Simulation summary

formula  space group  system  functional  remark  result  measured
Ca3Cu2O4Cl2  I4/mmm, No. 139  -1.2% uniaxial strain along [001]  PBE  -  electronic density of states near the Fermi level (within about 0.4 eV) 0.148 states/eV per atom; strain energy 0.289 meV/atom; uniaxial stress σ (positive in tension) -0.345 GPa  -
ordered Ba0.5Sr0.5Hf0.5Ti0.5O3  Pmmm, No. 47  +2% biaxial strain in the (100) plane  HSE03  -  calculated Eg^dir 3.717 eV  -
ScMn6Sn6  P6/mmm  -  PBE  -  lattice parameter along the a axis 5.407 angstrom; lattice parameter c 8.949 angstrom; theoretical density 7.966 g/cm3; average nearest-neighbor distance ⟨dNN⟩ 2.742 angstrom  a = 5.465, c = 8.961 Å (powder X-ray diffraction)
ScInNb2S4Se4  -  two-dimensional crystal  PBE  -  lattice parameter along the a axis 7.147 angstrom; b lattice parameter 13.11 angstrom; average nearest-neighbor distance ⟨dNN⟩ 2.505 angstrom; vertical height h between the lowest and highest atoms 3.121 angstrom; minimum first-shell distance around S 2.350 angstrom; longest center-to-vertex distance in the S coordination polyhedron 2.731 angstrom  -
TaZn2  Fd-3m, No. 227  on the lattice of HfZn2  PBE  -  calculated band gap 0.00 eV  -
Pb3SeTe2  P-3m1, No. 164  -  LDA  -  volume per atom 30.8 Å³/atom  -
TiSiC2  P3m1, No. 156  -  revPBE  -  calculated band gap 0.48 eV  -
ordered Ga0.5Al0.5As  P3m1, No. 156  -  r2SCAN  -  volume per atom 22.8 Å³/atom  -
ordered NbS1.5Se0.5  -  two-dimensional crystal  GFN1-xTB (tight binding)  -  electronic density of states near the Fermi level (within about 0.2 eV) 1.344 states/eV per atom  -
ordered Cd0.5Hg0.25Zn0.25S  P3m1, No. 156  P3m1 order with 40% unlike pairs  PBEsol  -  volume per atom 23.6 Å³/atom  -
WHfS2Te2  P-6m2  -1% biaxial strain in the (0001) plane  rev-vdW-DF2  -  electronic density of states near the Fermi level (within about 0.2 eV) 0.511 states/eV per atom  -
FePtNi6  Pmm2, No. 25  -  EAM (force field)  without LO-TO splitting  top zone-centre optical mode 307 cm⁻¹  -